First-principles data

crystal, space group, system, theory, remark, result, lab value
B₂NP, #160, "substitutional Ge impurity at the P site, substitution level 1/7", MACE-MPA-0 (machine-learned potential), -, ΔE_sub 2.20 eV, -
AgS₃Ta, #63, "neutral Ta vacancy, supercell size: 30 atoms, reference: pure elements", DFT (PBEsol), -, E_form 5.69 eV, -
Ge₈SiSn₃, #157, -, GFN1-xTB (tight binding), -, atomic volume 25.9 Å³ per atom, -
Ag₃KSe₂ (100) surface, #12, film 22.6 angstroms in thickness, DFT (PBE), -, average nearest-neighbor distance 2.789 Å; z_max − z_min of the slab's atomic positions 21.19 Å; shortest interatomic contact 2.543 Å, -
Al₃Cu₄Ru₃, #6, "substitutional Pd impurity at the Cu site (next to 2 Al, 5 Cu and 5 Ru), 25% Pd doping", DFT-LDA, -, N(E) within ~0.4 eV of EF 0.637 states/eV per atom, -
Ge3Si7, Cm, "C substituting for Ge (site 2 of 2), 1 in 9", HSE06@PBE, -, computed largest gap near EF 1.095 eV; computed gap between the highest occupied and lowest unoccupied levels 1.095 eV, "Si0.70Ge0.30 (alloy, amorphous): optical gap = 1.5 eV (film, hydrogenated (a-Si1-xGex:H))"
PdNiSi, P-62m, -, DFT (PBEsol), -, computed E_gap 0.00 eV, -
GeSi₃Sn₄, #25, -, SCAN, -, formation enthalpy 0.16 eV atom⁻¹, -
AuCuSn₂, #187, -, PET-OMat-S (machine-learned potential), -, formation enthalpy -0.13 eV atom⁻¹, -
Ag₂Br₃Li, #65, -, WC, -, isotropic shear modulus μ (Hill approximation) 12.61 GPa; VRH Young's modulus 34.45 GPa; Poisson's ratio (Hill) 0.366; polycrystalline P-wave velocity 3.254 km s⁻¹; transverse sound velocity vt of the polycrystalline aggregate 1.496 km s⁻¹, -
SSeW, -, "substitutional I impurity at the Se site in a sheet, substitution level 1/12", DFT-LDA, doubtful, vacuum work function 4.50 eV, -
SSeTi, #186, "freestanding sheet, 1-layer", r2SCAN+rVV10, -, computed E_gap 0.75 eV, -
tetragonal cesium lead iodide, -, -, PBE0, -, computed E_gap 2.88 eV, -
MgSe₂Zn (112̄0) surface, #160, film 10.2 angstroms in thickness, PET-OMAD-S (machine-learned potential), -, γ_surf 0.42 J m-2, -
Bi2SO5, Aem2, "neutral O interstitial, 32-atom cell, from the pure elements", r2SCAN+D3(BJ)-ATM, doubtful: it includes the strain energy of another functional's geometry, E_form 1.18 eV, -
NaFeAs, P4/nmm, "(100) surface, 9.8 Å film", DFT (PBE), doubtful, N(E) within ~0.2 eV of EF 0.908 states/eV per atom, -
Pb₂SSe (010) surface, #12, film 4.2 angstroms in thickness, DFT-LDA, -, electron affinity 3.47 eV, -
BaF₂I₂Sr, -, freestanding sheet, DFT (PBEsol), -, electron affinity 2.43 eV, -
Ag₄Al, #166, -, r2SCAN meta-GGA, -, N(E) within ~0.4 eV of EF 0.271 states/eV per atom, -
Zn5S3Se2, C2, "(100) surface, 13.0 Å film", DFT-LDA, -, electron affinity 4.42 eV, -
AlB2-type vanadium diboride, -, "substitutional Fe impurity at the vanadium site, substitution level 1/8", r2SCAN+rVV10, -, N(E) within ~0.4 eV of EF 0.358 states/eV per atom; near-EF spin polarization -0.63 %; total spin magnetic moment of the cell 3.717 μ_B; largest local spin magnetic moment μ_spin 2.693 μ_B, -
MgO₂Zn, #156, -, r2SCAN0, -, computed largest gap near EF 4.584 eV; computed gap between the highest occupied and lowest unoccupied levels 4.584 eV, "MgO2Zn (alloy, P63mc): band gap = 4.5 eV (film)"
Si₅Sn, #156, "substitutional Co impurity at the Si site (site 3 of 5), substitution level 1/20", DFT (PBEsol), -, lattice parameter a 3.943 Å; lattice parameter c 9.631 Å; average nearest-neighbor distance at the 4-coordinate dopant site 2.184 Å; change in average atomic volume -2.572 %, -
AuAgTe4, P2/c, "Pb substituting for Ag, 1 in 4", DFT (PBEsol), doubtful, ΔE_sub 0.00 eV, -